Measurements on BaTiO3 (P4mm) find a band gap of 3.4 eV. With r2SCAN, we obtain for tetragonal barium metatitanate a theoretical bandgap of 2.23 eV.

With PBE0, we obtain for tetragonal MgSnO2 in P4/nmm a theoretical E_g^dir of 3.491 eV.

Calculations on NiAg3 in P4/mmm with PBEsol yield a lattice parameter a of 2.817 Å, a lattice parameter c of 7.563 Å, a ρ_calc of 10.58 g cm⁻³, a mean nearest-neighbor separation of 2.677 Å, a min. Ni–1NN distance of 2.631 Å and a maximum distance from Ni to its first-shell neighbors of 2.817 Å.

With PBE, we obtain for rhombohedral SnSiGeC in R3m a D(E_F) of 0.037 states/eV per atom.

With PBE, we obtain for tetragonal ordered CoGe0.5Si0.5 in P4/mmm a lowest optical-branch frequency at the BZ center (negative for an imaginary mode) of 133.8 cm⁻¹.

Calculations on Li4MgGeO4 in C2/m with r2SCAN (remark: doubtful: it includes the strain energy of another functional's geometry) yield an enthalpy of formation of -1.83 eV atom⁻¹.

Calculations on beta-trigermanium tetranitride (+3% equibiaxial strain in (0001)) with HSE06@PBE yield a theoretical bandgap of 2.44 eV.

Calculations on Mn3SO6 in R3 with PBE+U yield a lattice parameter a of 5.211 Å and a lattice parameter c of 13.35 Å.

Calculations on Zn6SnPbO2 in Fm-3m with r2SCAN (remark: doubtful: it includes the strain energy of another functional's geometry) yield an enthalpy of formation of -0.11 eV atom⁻¹.

In the lab, ZrO2 (P21/c) shows a volume of 11.74 Å³/atom (diffraction). Calculations on monoclinic ZrO2 in P21/c with LDA yield a cell volume per atom of 11.4 Å^3/atom.

Calculations on orthorhombic RuNbO4 in Cmmm with AM05 (remark: doubtful: it includes the strain energy of another functional's geometry) yield an enthalpy of formation of -1.96 eV atom⁻¹.

Calculations on an isolated sheet of CdPb5O6 (+0.5% in-plane uniaxial strain perpendicular to the shortest lattice vector) with HSE06@PBE yield a theoretical bandgap of 3.25 eV.